Computed values

* Pt4NiSi5 [P3m1]: optB88-vdW density of states within about 0.4 eV of the Fermi energy 0.384 states/eV per atom
* CoCuAl2 [P4/mmm]: PBE density of states within about 0.4 eV of the Fermi energy 0.380 states/eV per atom, spin polarisation near the Fermi level -0.38 %, maximum site-projected spin moment 0.541 Bohr magnetons
* Ni5Co3Ge5Si3 [Pm, monoclinic]: PBEsol density of states within about 0.4 eV of the Fermi energy 0.384 states/eV per atom
* 4H-Cu [P63/mmc], neutral B interstitial, 36-atom cell: PBEsol density of states within about 0.4 eV of the Fermi energy 0.311 states/eV per atom
* GaLiAu [F-43m, cubic]: LDA density of states within about 0.4 eV of the Fermi energy 0.409 states/eV per atom
* ordered In0.5Al0.5P0.5Sb0.5 [P3m1, trigonal], point defect Cd_{In}, 1 out of 9: LDA density of states within about 0.4 eV of the Fermi energy 0.132 states/eV per atom
* Ge2Sn [P-3m1, trigonal], neutral point defect Ge_{Sn}, simulation box of 24 atoms: PBE density of states within about 0.4 eV of the Fermi energy 0.155 states/eV per atom
* Sr3CrN3 [P63/m], In substituting for Cr, 1 in 4: PBE density of states within about 0.4 eV of the Fermi energy 0.203 states/eV per atom, spin polarisation near the Fermi level 12.59 %, total spin moment m_s of the cell 0.963 Bohr magnetons, maximum site-projected spin moment 0.059 Bohr magnetons
* Si2CGe [Cm]: PBEsol density of states within about 0.4 eV of the Fermi energy 0.129 states/eV per atom
* Ga3Ti [Pm-3m, cubic]: PBEsol density of states within about 0.4 eV of the Fermi energy 0.537 states/eV per atom
* Mo5Ti [P4/mmm, tetragonal]: PW91 density of states within about 0.4 eV of the Fermi energy 0.647 states/eV per atom
* Ti2CN [R-3m, rhombohedral], neutral point defect V_{Ti}, simulation box of 28 atoms: PBE density of states within about 0.4 eV of the Fermi energy 0.209 states/eV per atom
* Bi15Sb [R3m, rhombohedral]: PBEsol (remark: doubtful) density of states within about 0.4 eV of the Fermi energy 0.223 states/eV per atom
* Hf3TiC4 [Cmmm]: optB88-vdW density of states within about 0.4 eV of the Fermi energy 0.151 states/eV per atom
* Sr5Sb2PO12 [P-1]: PBEsol density of states within about 0.4 eV of the Fermi energy 0.094 states/eV per atom
* MgMnGe [P4/nmm], neutral Mg vacancy, 24-atom cell: PBE density of states within about 0.4 eV of the Fermi energy 0.591 states/eV per atom, spin polarisation near the Fermi level -22.34 %, total spin moment m_s of the cell 16.69 Bohr magnetons, maximum site-projected spin moment 2.246 Bohr magnetons
* EuAg5 [P6/mmm]: PBE (remark: doubtful) density of states within about 0.4 eV of the Fermi energy 0.950 states/eV per atom, spin polarisation near the Fermi level 56.66 %
* InAgMg6 [P4/mmm, tetragonal]: PBE density of states within about 0.4 eV of the Fermi energy 0.393 states/eV per atom
* Ni [Im-3m, cubic]: LDA density of states within about 0.4 eV of the Fermi energy 2.113 states/eV per atom, spin polarisation near the Fermi level -37.11 %, maximum site-projected spin moment 0.427 Bohr magnetons [experiment: Ni (Fm-3m): ordered moment 0.6 μB (for Ni, reduced to saturation at 0 K)]
* Cu3Ca2SrO6 [P2/m, monoclinic], point defect Cl_{O} (site 1 of 2), 1 out of 12: PBE+D3 density of states within about 0.4 eV of the Fermi energy 0.168 states/eV per atom
* Al2Y [Fd-3m, cubic], neutral point defect O_{i}, simulation box of 48 atoms: r2SCAN (remark: doubtful: the average over energy may be far from the value at the Fermi level itself, and can even change the other way) density of states within about 0.4 eV of the Fermi energy 0.431 states/eV per atom
* C49 TiSi2: optB88-vdW density of states within about 0.4 eV of the Fermi energy 0.288 states/eV per atom
* MoTaS3Te [P3m1, trigonal], neutral point defect V_{Ta}, simulation box of 24 atoms: r²SCAN+D3(BJ)-ATM+SOC density of states within about 0.4 eV of the Fermi energy 0.372 states/eV per atom
* Mo2WTaN4 [P3m1, trigonal]: LDA density of states within about 0.4 eV of the Fermi energy 0.342 states/eV per atom